Simulation summary

* B3P2As [I-4m2], neutral B vacancy (next to 4 P), 30-atom cell: AM05 (remark: doubtful) cell spin magnetic moment 0.428 Bohr magnetons, maximum atom-resolved spin moment 0.023 Bohr magnetons
* In4GaAs5 [Cm]: DFT (PBEsol) lattice constant a 7.364 angstrom, lattice parameter b 4.252 angstrom, lattice parameter c 17.52 angstrom
* monoclinic ZrTiPd<sub>2</sub>Si<sub>4</sub> [Pm, monoclinic], neutral Zr-on-Pd antisite (Zr<sub>Pd</sub>) (7-fold site), 32 atoms per supercell: DFT (PBEsol) average displacement of first-nearest-neighbor atoms away from the defect site 0.096 angstrom, largest displacement of a host atom 0.127 angstrom
* (11-20) trigonal Ga<sub>3</sub>PAsSb surface [P3m1, trigonal], 6.1 Å thick: DFT (PBEsol) surface energy σ 0.64 J/m²
* wurtzite AlN [P63mc], (11-20) surface, 7.8 Å film: DFT (PBE) ionization energy 5.64 eV; vs measured: AlN (P63mc): ionisation energy = 9.5 eV (air-exposed epitaxial film, unchanged after sputter and anneal, synchrotron ARUPS)
* (11-20) trigonal Ge<sub>5</sub>Si surface [P3m1, trigonal], 8.1-Å-thick slab passivated with hydrogen: BLYP (remark: doubtful: it includes the strain energy of another functional's geometry) γ (relative to bulk and molecular H<sub>2</sub>) 0.238 J/m²
* (11-20) trigonal ScAlN<sub>2</sub> surface [P3m1, trigonal], 6.7 Å thick: DFT (PBE) ionization energy 4.16 eV
* (11-20) hexagonal MgTiB<sub>4</sub> surface [P6/mmm, hexagonal], 4.5 Å thick: DFT-LDA density of states N(E) averaged over approximately E<sub>F</sub> ± 0.2 eV 0.510 states/eV per atom
* trigonal SnGe<sub>5</sub>Si<sub>2</sub> [P3m1, trigonal], neutral vacant Ge site (Va<sub>Ge</sub>) (next to 3 Si and 1 Sn), 32 atoms per supercell: DFT (r2SCAN) density of states N(E) averaged over approximately E<sub>F</sub> ± 0.4 eV 0.197 states/eV per atom
* (010) orthorhombic AlGaPAs surface [Pmc2<sub>1</sub>, orthorhombic], 20.4 Å thick: DFT (PBE) E<sub>vac</sub> − E<sub>CBM</sub> 3.97 eV
* Ti3VMn4B4 [Amm2]: DFT (PBEsol) volume per atom 9.9 Å^3/atom
* hexagonal Be<sub>5</sub>Sc [P6/mmm, hexagonal], neutral vacant Be site (Va<sub>Be</sub>) (6-fold site), 36-atom supercell, Sc-rich conditions: DFT (r2SCAN) E<sub>form</sub> 1.37 eV
* Ge5SiN8 [I-4], neutral Ge vacancy (site 1 of 2), 28-atom cell: DFT (PBEsol) average displacement of first-nearest-neighbor atoms away from the defect site 0.015 angstrom, largest displacement of a host atom 0.136 angstrom
* monoclinic YSc<sub>3</sub>InN<sub>5</sub> [Cm, monoclinic]: DFT-LDA volume per atom 11.8 Å^3/atom
* (100) orthorhombic CsAlBr<sub>4</sub> surface [Pnma, orthorhombic], 12.6 Å thick: DFT (PBE) theoretical band-gap energy 4.35 eV
* orthorhombic TaMoS<sub>4</sub> [Pmmn, orthorhombic], freestanding sheet, layer count 2: DFT-LDA work function 6.16 eV
* GeSi4C [P3m1]: PET-OMAD-S (machine-learned potential) (remark: without LO-TO splitting) top zone-centre optical mode 644 1/cm
* (11-20) wurtzite MgSe surface, 4.2 Å thick: DFT (PBEsol) E<sub>vac</sub> − E<sub>CBM</sub> 3.33 eV
* (010) orthorhombic BiAuO<sub>3</sub> surface [Ama2, orthorhombic], 6.6 Å thick: DFT-LDA E<sub>vac</sub> − E<sub>CBM</sub> 4.74 eV
* fcc Cu: DFT (PBE) density of states N(E) averaged over approximately E<sub>F</sub> ± 0.4 eV 0.334 states/eV per atom, Drude plasma energy ħω_p averaged over directions 8.914 eV, ρ × λ (directional average) 6.779 10⁻¹⁶ Ω m²; vs measured: plasma energy = 8.8 eV (Drude fit to optical data)
* rhombohedral SnSb<sub>2</sub>S<sub>2</sub>Te<sub>2</sub> [R3m, rhombohedral], freestanding sheet, 1L nanosheet: hybrid DFT (HSE06) (remark: doubtful) E<sub>vac</sub> − E<sub>CBM</sub> 4.09 eV
* Bi2Te3 [R-3m]: PET-OMat-S (machine-learned potential) (remark: doubtful: it includes the strain energy of another functional's geometry) ΔE<sub>f</sub> -0.21 eV atom⁻¹; vs measured: formation enthalpy = -77.4 kJ/mol (298 K)
* (100) tetragonal SiHfO<sub>4</sub> surface [P4/nbm, tetragonal], 7.5 Å thick: DFT (r2SCAN) E<sub>vac</sub> − E<sub>CBM</sub> 3.33 eV
* (100) orthorhombic SrCu<sub>2</sub>O<sub>3</sub> surface [Cmmm, orthorhombic], 6.0 Å thick: CHGNet 0.3.0 (machine-learned potential) surface energy σ 0.60 J/m²